Computed values

[r²SCAN with independent particles and HSE06's gap, at long wavelengths] wurtzite-derived Zn2PN3, gap: HSE06, wavelength: 589, thickness: 500: long-wavelength refractive index (IPA) = 2.14, static birefringence Δn (IPA) = 0.008
[r²SCAN with independent particles and HSE06's gap, at long wavelengths] Bi4Ta2O11 (space group #2), gap: HSE06, wavelength: 589, thickness: 500: long-wavelength refractive index (IPA) = 2.31, static birefringence Δn (IPA) = 0.038
[r²SCAN with independent particles and r²SCAN's gap, at long wavelengths] La2Fe2S5 (space group #36), gap: own, wavelength: 589, thickness: 500: long-wavelength refractive index (IPA) = 3.583, static birefringence Δn (IPA) = 1.191
[r²SCAN+U with independent particles and HSE06's gap, at long wavelengths] TbCrTeO6 (space group #163), gap: HSE06, wavelength: 193, thickness: 500: long-wavelength refractive index (IPA) = 1.94, static birefringence Δn (IPA) = 0.080
[r²SCAN+rVV10 with independent particles and HSE06's gap, at long wavelengths] Cs2ReCl6 (space group #225), gap: HSE06, wavelength: 589, thickness: 500: long-wavelength refractive index (IPA) = 1.84, static birefringence Δn (IPA) = 0.005
[r²SCAN with independent particles and G0W0's gap, at long wavelengths] 4H-ZnS (space group P63mc), gap: G0W0, wavelength: 589, thickness: 500: long-wavelength refractive index (IPA) = 2.25, static birefringence Δn (IPA) = 0.008; vs expt.: ZnS (phase not stated): refractive index = 2.37 (single value); ZnS (wurtzite, P63mc): size of the birefringence = 0.02
[r²SCAN+rVV10 with independent particles and HSE06's gap, at long wavelengths] Ge2SeS2 (space group #9), gap: HSE06, wavelength: 589, thickness: 500: long-wavelength refractive index (IPA) = 2.539, static birefringence Δn (IPA) = 0.464
[r²SCAN with independent particles and r²SCAN's gap, at long wavelengths] CaMnO3 (space group Pnma), gap: own, wavelength: 589, thickness: 30: long-wavelength refractive index (IPA) = 2.89, static birefringence Δn (IPA) = 0.021
[r²SCAN+U with independent particles and HSE06's gap, at long wavelengths] Gd3CuO6 (space group P-1), gap: HSE06, wavelength: 589, thickness: 30: long-wavelength refractive index (IPA) = 2.27, static birefringence Δn (IPA) = 0.423
[r²SCAN with independent particles and HSE06's gap, at long wavelengths] Ga2SiTe (space group Pna21), gap: HSE06, wavelength: 2000, thickness: 500: long-wavelength refractive index (IPA) = 3.346, static birefringence Δn (IPA) = 0.071
[r²SCAN with independent particles and HSE06's gap, at long wavelengths] Mg2Ti3O8 (space group #186), gap: HSE06, wavelength: 589, thickness: 500: long-wavelength refractive index (IPA) = 2.10, static birefringence Δn (IPA) = 0.229
[r²SCAN with independent particles and G0W0's gap, at long wavelengths] Cr2Ta2O11 (space group #166), gap: G0W0, wavelength: 193, thickness: 500: long-wavelength refractive index (IPA) = 2.12, static birefringence Δn (IPA) = 0.013
[r²SCAN with independent particles and r²SCAN's gap, at long wavelengths] Cr8O21 (space group P-1), gap: own, wavelength: 612, thickness: 500: long-wavelength refractive index (IPA) = 2.53, static birefringence Δn (IPA) = 0.134
[r²SCAN with independent particles and HSE06's gap, at long wavelengths] ilmenite-type ZnTiO3, gap: HSE06, wavelength: 589, thickness: 500: long-wavelength refractive index (IPA) = 2.192, static birefringence Δn (IPA) = 0.146
[r²SCAN with independent particles and HSE06's gap, at long wavelengths] BaBi2O6 (space group #162), gap: HSE06, wavelength: 589, thickness: 500: long-wavelength refractive index (IPA) = 1.97, static birefringence Δn (IPA) = 0.064
[r²SCAN with independent particles and HSE06's gap, at long wavelengths] orthorhombic Ca2Si (space group Pnma), gap: HSE06, wavelength: 589, thickness: 500: long-wavelength refractive index (IPA) = 3.56, static birefringence Δn (IPA) = 0.100; vs expt.: Ca2Si (Pnma): refractive index = 3.53 (film, transmission and reflection spectra)
[r²SCAN with independent particles and HSE06's gap, at long wavelengths] thortveitite-type Sc2Si2O7, gap: HSE06, wavelength: 589, thickness: 500: long-wavelength refractive index (IPA) = 1.757, static birefringence Δn (IPA) = 0.058; vs expt.: refractive index = 1.809 (thortveitite, single crystal, at 589 nm, greatest principal value)
[r²SCAN+U with independent particles and r²SCAN+U's gap, at long wavelengths] xanthiosite (Ni3(AsO4)2), gap: own, wavelength: 589, thickness: 50: long-wavelength refractive index (IPA) = 1.99, static birefringence Δn (IPA) = 0.061
[r²SCAN with independent particles and HSE06's gap, at long wavelengths] BaZn2O3 (space group Immm), gap: HSE06, wavelength: 589, thickness: 500: long-wavelength refractive index (IPA) = 2.00, static birefringence Δn (IPA) = 0.010